Calculated properties

Q: What does DFT-PBEsol give for tetragonal GeIn2S2Te2 (I-4m2) (fixed GeBi2S2Te2 cell) (remark: doubtful)?
A: The density of states within about 0.2 eV of the Fermi energy is 0.352 states/eV per atom.

Task: estimate the HSE06@PBE result for cubic potassium hexafluoromolybdate(III) (Fm-3m).
Answer: maximum local spin moment 2.454 μB

Experiment gives Ti (P63/mmc) a volume of 17.66 Å³/atom (diffraction).
Q: What does SevenNet-l3i5 (machine-learned potential) give for hexagonal close-packed titanium?
A: The cell volume per atom is 17.4 Å³ per atom.

Q: What does DFT-PBE give for tetragonal sodium lanthanum titanate (P4/mmm)?
A: The cell volume per atom is 12.0 Å³ per atom.

Task: estimate the GW (G₀W₀@LDA) result for trigonal InGa2P3 (P3m1).
Answer: calculated minimum direct energy gap 1.665 eV

Q: What does DFT-PBE give for rhombohedral ordered Mg0.5Zn0.5O (R-3m) (+4.5% strain applied along the [0001] axis)?
A: The strain energy is 15.98 meV per atom and the axial stress under uniaxial loading (tensile positive) is 11.90 GPa.

When unstrained CuBr (F-43m) is measured, the volume is 23.03 Å³/atom (diffraction).
Task: estimate the PET-MAD-S 1.6 (machine-learned potential) result for gamma-copper(I) bromide (-0.8% strain applied along the [110] axis).
Answer: cell volume per atom 22.5 Å³ per atom

Task: estimate the MACE-MPA-0 (machine-learned potential) result for hexagonal WSiC2 (P63mc) (remark: without LO-TO splitting).
Answer: highest optical phonon frequency at Γ 698 cm-1

Q: What does SevenNet-0 (machine-learned potential) give for monoclinic ordered PbHgSe0.5Te1.5 (Pm) (remark: without LO-TO splitting)?
A: The highest optical phonon frequency at Γ is 134 cm-1.

Q: What does DFT-PBE give for rhombohedral MnCoSn2O6 (R3) (ε_biax = -1.5% in the (0001) plane) (remark: not the ground state)?
A: The magnetization M is 0.79 μB per atom.

When LaNiBN (P4/nmm) is measured, the volume is 13.29 Å³/atom (diffraction).
Q: What does DFT-PBEsol give for tetragonal LaNiBN (P4/nmm)?
A: The cell volume per atom is 12.6 Å³ per atom.

Task: estimate the HSEsol result for WMoO6 (P4mm).
Answer: calculated bandgap 1.14 eV